Simulation summary

La₂YLuO₆ (Pm, no. 6); PBE0@PBE; calculated band gap: 6.62 eV
ScIn₃O₆ (R3, no. 146), +1.5% biaxial strain in the (0001) plane; DFT-PBEsol; volume: 12.7 Å³/atom
Y2TaNbO8 (C2), +1.5% uniaxial strain along [001]; DFT-PBEsol; lowest optical phonon at the zone centre (negative if imaginary): 120.2 cm⁻¹
AuSi₂Sb₂ (C2/c, no. 15); PET-OMat-S (machine-learned potential) (remark: doubtful: it relaxed to a cell whose proportions differ from the given one's by over 8%); lowest optical phonon at the zone centre (negative if imaginary): 42.73 cm⁻¹
Pb4SeTe3 (R-3m), +3% uniaxial strain along [11-20], other dimensions held; rev-vdW-DF2; calculated smallest direct gap: 0.769 eV
Ga₂B₃N₄P (Imm2, no. 44); DFT-PBE; mean electron mass: 0.40 m_e
olivine magnesium manganese orthosilicate; PBE+U; volume: 11.4 Å³/atom
Ti₄S₂Se₃Te₃ (P3m1, no. 156), on the lattice of Mo4S2Se3Te3; PBE+D3(BJ); elastic constant C11: 56.90 GPa; elastic constant C12: 93.65 GPa; elastic constant C13: 20.42 GPa; elastic constant C33: 76.62 GPa; elastic constant C44: 8.11 GPa
InGaAl₂S₆ (P-3m1, no. 164); DFT (LDA); hole mass (harmonic mean over directions): 0.282 m_e
GePbCSn (P3m1, no. 156); DFT-PBEsol; volume: 22.1 Å³/atom
CdBiO2Cl (P21/m); PBE+D3(BJ); lattice constant a: 6.092 Å; lattice constant b: 4.198 Å; lattice constant c: 7.605 Å; density: 6.759 g/cm³; mean distance to the nearest neighbour: 2.260 Å; β of the conventional cell: 100.8 °; vs experiment: a = 7.588, b = 4.14, c = 6.059 Å (293 K, powder X-ray diffraction, on the paper's own axes)
Fe₉Pt₂Pd (P4/mmm, no. 123), +3% biaxial strain in the (100) plane; DFT-PBE; lattice constant c: 11.70 Å; density: 10.59 g/cm³; mean distance to the nearest neighbour: 2.592 Å; shortest distance from Fe to its first shell of neighbours: 2.592 Å; longest distance from Fe to its first shell of neighbours: 2.732 Å; strain normal to the (100) plane: -5.442 %
LaTi₂S₄I (P4/mmm, no. 123); DFT (LDA); density of states within about 0.2 eV of the Fermi level: 0.576 states/eV per atom
Al₂SeS, two-dimensional (2D) nanosheet; PBE0@PBE (remark: doubtful); electron affinity: 3.46 eV
Y₂AuO₄ (I4/mmm, no. 139); WC; volume: 13.4 Å³/atom
LaMn₂Li₃ (P6/mmm, no. 191); MACE-MPA-0 (machine-learned potential) (remark: not the ground state); lowest optical phonon at the zone centre (negative if imaginary): 82.67 cm⁻¹
Zr₃Al₃C₅ (P6₃/mmc, no. 194); rSCAN (remark: doubtful: it includes the strain energy of another functional's geometry); energy of formation: -0.76 eV/atom
BAl₂N₃ (P3m1, no. 156); DFT (LDA); energy of formation: -1.43 eV/atom
CoNiGeSi (P21/m), -4.5% biaxial strain in the (001) plane; DFT (LDA); calculated band gap: 0.00 eV
VMoAs2 (P-6m2); DFT-PBE; energy of formation: -0.11 eV/atom
molybdenum(IV) selenide, two-dimensional (2D) nanosheet; DFT-r2SCAN (remark: without LO-TO splitting); top optical phonon: 353 cm-1
Ru3Cu (P-6m2); DFT-PBEsol; density of states within about 0.2 eV of the Fermi level: 0.721 states/eV per atom; mean Fermi velocity: 5.136 10⁵ m/s; Drude plasma energy (mean over directions): 6.676 eV; Drude plasma energy (in the basal plane): 7.274 eV; Drude plasma energy (along c): 5.281 eV; resistivity times mean free path, ρλ (mean over directions): 6.371 10⁻¹⁶ Ω m²
MgCdCl4, sheet; DFT-HSE06; ionization energy: 8.87 eV
Ti₂SeTe₃ (P2₁/m, no. 11); optB88-vdW; energy of formation: -0.84 eV/atom